First-principles data

| compound | symmetry | case | functional | remark | result | measured |
|---|---|---|---|---|---|---|
| Y2Si3N4O3 | P-421m | (100) surface, 11.5 Å film | WC | - | valence band maximum below the vacuum level 4.48 eV | - |
| tin silicide (Sn₅Si₃) | P4̄3m | - | GFN1-xTB (tight binding) | - | V/N 28.9 A^3/atom | - |
| barium sulfide (BaS₂) | C2/c | - | GGA-PBE | - | unit-cell parameter a 9.312 Å; b-axis lattice constant 4.808 Å; c-axis length 9.092 Å; conventional unit cell angle β 118.0 ° | a = 9.299, b = 4.736, c = 8.993 Å (diffraction, on the paper's own axes) |
| cesium lead tin iodide (Cs₂PbSnI₆) | P4/mmm | - | HSEsol | - | calculated E_g 1.34 eV | Cs2PbSnI6 (alloy, Pnma): band gap = 1.35 eV (film, optical absorption onset) |
| 2H β-GaSe | - | 2D sheet, 3 monolayers | PBEsol+D3 | - | valence band maximum below the vacuum level 5.22 eV | GaSe (phase not stated): ionisation energy = 5.4 eV |
| Nb-Mn compound NbMn | R3̄m | (101̄0) facet, t_film = 4.3 Å | LDA | doubtful | density of electronic states g(E) within roughly 0.2 eV on either side of the Fermi level 1.613 states/eV per atom | - |
| Bi2O2Se | I4/mmm | (101) surface, 7.4 Å film | GGA-PBEsol | - | calculated lowest direct band-gap energy E_dir 1.780 eV | - |
| CsRb6Na5O12 | Pmm2 | - | PBE+D3 | doubtful: the cell and its end members may not have kept one structure | ΔH_mix relative to CsRbO₂ (Pmmn) and RbNaO₂ (Pmmn) 22.38 meV/atom | - |
| scandium aluminum gallium nitride (Sc₂AlGa₃N₆) | C2/m | - | r²SCAN+rVV10 | - | calculated E_g 2.58 eV | - |
| iron oxide (Fe₂O₃) | R3̄c | - | GGA-PBE | - | density of electronic states g(E) within roughly 0.2 eV on either side of the Fermi level 0.804 states/eV per atom; spin polarisation of the electronic states near the Fermi level -97.16 %; largest on-site spin moment 0.938 μ_B | ordered moment = 4.9 μB (hematite, for Fe, bulk) |
| TiRuGe | P4/nmm | - | MACE-MPA-0 (machine-learned potential) | - | formation enthalpy -0.55 eV per atom | - |
| Ge1 Si3 | R3̄ | substitutional arsenic impurity at the germanium site, 1 of 8 replaced | GGA-PBE | - | density of electronic states g(E) within roughly 0.4 eV on either side of the Fermi level 0.190 states/eV per atom | - |